First-principles data

With r²SCAN, we obtain for Co5Mn6Ge in Pmmm a mass per unit volume of 8.06 g/cc, a formation energy with respect to competing phases of 46 meV atom⁻¹, a cohesive energy of 4.10 eV atom⁻¹ and a density of states at the Fermi level of 0.33 per eV per atom.

With Boltzmann equation in r²SCAN, we obtain for chalcopyrite AlAgTe2 a coherence fraction κC/(κP + κC) at 300 K from r2SCAN BTE calculations of 4.88 %, a κL,max/κL,min at 300 K (r2SCAN, BTE) of 1.06, a lowest principal lattice thermal conductivity at 300 K from the phonon Boltzmann equation with r2SCAN force constants of 1.57 W/(m·K), an average relative linewidth ⟨Γ/ω⟩ at 300 K from the r2SCAN phonon Boltzmann equation of 2.55 %, a direction-averaged lattice contribution to the thermal conductivity at 300 K from Boltzmann transport theory at the r2SCAN level of 1.64 W/(m·K) and a r2SCAN orientationally averaged lattice thermal conductivity κ_lat for 20 nm grains at 300 K of 0.615 W/(m·K).

Calculations on LaTlTe4 in P4/nbm with AMSET without the carriers' screening of phonons (r²SCAN's bands fitted to HSE06's, with spin-orbit coupling) yield an AMSET hole drift mobility at T = 600 K of 23 cm²/Vs, a peak thermoelectric power factor (PF) for holes calculated with AMSET at 600 K of 8.7 μW/(cm K²), an AMSET thermopower at 600 K for 10¹⁹ cm⁻³ hole doping of 349 μV/K, a figure of merit zT at 600 K and optimal hole doping, using an assumed value of κl of 0.40, a hole mobility μh at 600 K along the second-highest-mobility axis (AMSET) of 34 cm²/Vs and a polar optical phonon scattering rate of holes in the pure crystal at 600 K of 161.3 per ps.

Calculations on Cd2ZnSe3 in Cc with HSE yield a calculated band gap of 1.75 eV. Experimentally, Cd2ZnSe3 (alloy, P63mc) has a band gap of 1.99 eV (295 K, photoluminescence).

With r²SCAN, we obtain for Cu2InBSe4 in I-42m a calculated band gap of 0.13 eV.

With r²SCAN, we obtain for the (10-10) surface of Pd3Te8 in R-3 a WF of 4.77 eV.

With r²SCANh, we obtain for In3CuSb2Te2 in Fmm2 a calculated band gap of 0.62 eV.

Calculations on orthorhombic InLaO3 with a photodiode's simulation (drift-diffusion, with HSE06's gap and AMSET on r²SCAN's bands) yield a PD bandwidth of 3.34 GHz, a bandwidth-efficiency product (BEP) of 3.34 GHz, a saturation current density J_sat of 478.5 A/cm² and a QE at 193 nm of 100 %.

Calculations on Ga3AlO6 in P-1 with HSE yield a calculated minimum direct band gap of 4.66 eV. In experiments on Al0.5Ga1.5O3 (alloy, monoclinic beta, C2/m), the band gap is 5.15 eV (film, XPS energy loss onset).

Calculations on Cs2Te3 in Cmc21 with r²SCAN yield an ε_elec from r2SCAN of 7.49.

With r²SCAN+rVV10, we obtain for Ca4SiP4 in P-43n a shear modulus G of 40 GPa and a Young's modulus (Y) of 98 GPa.

Calculations on åkermanite-type CoBa2Ge2O7 with r²SCAN+U yield a calculated minimum direct band gap of 2.92 eV.